First-principles data

Within r2SCAN+rVV10, AsSeTa in Immm, orthorhombic is found to have a computed electronic band gap of 0.0 eV.
Within DFT (PBEsol), Pt$_{3}$Ti$_{5}$ in P6$_{3}$/mcm, hexagonal is found to have a computed electronic band gap of 0.0 eV.
BaRe2O8 in P31m was studied in G0W0 with spin-orbit coupling, where its computed electronic band gap equals 7.0 eV.
Within HSE06 hybrid DFT, Ga$_{24}$N$_{26}$O$_{4}$Zn$_{7}$ in Imm2, orthorhombic is found to have a computed electronic band gap of 2.2 eV.
DySF in P4/nmm was studied in HSE06 hybrid DFT (remark: 4f levels left out), where its computed electronic band gap equals 2.2 eV.
Within HSE06 hybrid DFT, AlN$_{2}$Sc in Pmc2$_{1}$, orthorhombic is found to have a computed electronic band gap of 4.2 eV.
CsAlSb4 in Pnma was studied in HSE06 hybrid DFT, where its computed electronic band gap equals 0.9 eV.
Within HSE06 hybrid DFT, AsOsSe in P2$_{1}$/c, monoclinic is found to have a computed electronic band gap of 1.9 eV.
GeSbSe in C2/m, monoclinic was studied in HSE06 hybrid DFT, where its computed electronic band gap equals 0.5 eV.
LiBeSiAsSe₂ in #20 was studied in r2SCAN meta-GGA, where its computed electronic band gap equals 1.8 eV.
Within r2SCANh, delafossite AgO$_{2}$Sc is found to have a computed electronic band gap of 3.3 eV. Experimentally, AgO2Sc (R-3m) has an optical gap of 3.8 eV (powder, diffuse reflectance).
Within HSE06+D3, cubic AsIn in F$\bar{4}$3m, cubic is found to have a computed electronic band gap of 0.6 eV. In the lab, AsIn (F-43m) shows a band gap of 0.35 eV (298 K).
AlRhRu$_{3}$SiTiZr in R3m, rhombohedral was studied in HSE06 hybrid DFT, where its computed electronic band gap equals 0.5 eV.
BF$_{7}$S in Pnma, orthorhombic was studied in HSE06 hybrid DFT, where its computed electronic band gap equals 7.3 eV.
Within HSE06 hybrid DFT, Cs$_{3}$H$_{4}$I$_{4}$Rb$_{5}$S$_{4}$ in R3m, rhombohedral is found to have a computed electronic band gap of 4.6 eV.
Al$_{15}$Ca$_{4}$Ho in R$\bar{3}$m, rhombohedral was studied in DFT (PBEsol) (remark: 4f levels left out), where its computed electronic band gap equals 0.0 eV.
HgTe$_{6}$ in C2/c, monoclinic was studied in HSE06 hybrid DFT, where its computed electronic band gap equals 0.7 eV.
Mg$_{3}$MoO$_{6}$ in R3, rhombohedral was studied in HSE06 hybrid DFT, where its computed electronic band gap equals 3.9 eV.
BRh in F$\bar{4}$3m, cubic was studied in HSE06+D3, where its computed electronic band gap equals 0.7 eV.
Within HSE06 hybrid DFT, FLi$_{3}$O$_{2}$ in R$\bar{3}$m, rhombohedral is found to have a computed electronic band gap of 4.8 eV.
double perovskite Ba$_{2}$O$_{6}$SbSc was studied in G0W0 with spin-orbit coupling, where its computed electronic band gap equals 6.1 eV. As measured, it has a band gap of 4.2 eV (powder, diffuse reflectance).
AlGe$_{2}$LiP$_{4}$ in I$\bar{4}$, tetragonal was studied in HSE06 hybrid DFT, where its computed electronic band gap equals 2.0 eV.
Within HSE06 hybrid DFT, Zn2Si2SbAs3 in C2 is found to have a computed electronic band gap of 1.4 eV.
Within HSE06 hybrid DFT, Al$_{2}$CaLa$_{2}$O$_{7}$ in I4/mmm, tetragonal is found to have a computed electronic band gap of 4.3 eV.
AsIrTe in P2$_{1}$3, cubic was studied in r2SCAN+rVV10, where its computed electronic band gap equals 1.0 eV.
Al$_{6}$O$_{12}$Te in P$\bar{1}$, triclinic was studied in HSE06 hybrid DFT, where its computed electronic band gap equals 4.5 eV.
Within HSE06 hybrid DFT, B$_{3}$O$_{6}$Y in Pbcn, orthorhombic is found to have a computed electronic band gap of 7.1 eV.
Within HSE06 hybrid DFT, CaGeO$_{3}$ in I4$_{1}$/a, tetragonal is found to have a computed electronic band gap of 4.6 eV.
Within r2SCAN meta-GGA, NOP in I4$_{1}$/a, tetragonal is found to have a computed electronic band gap of 6.2 eV.
Sb2OS2 in Pnma was studied in r2SCAN+rVV10, where its computed electronic band gap equals 1.7 eV.
S$_{2}$Sn in Fd$\bar{3}$m, cubic was studied in HSE06 hybrid DFT, where its computed electronic band gap equals 2.1 eV. When S2Sn (hexagonal, P-3m1) is measured, the band gap is 2.3 eV.
CrRh3O6 in R3 was studied in HSE06 hybrid DFT, where its computed electronic band gap equals 2.8 eV.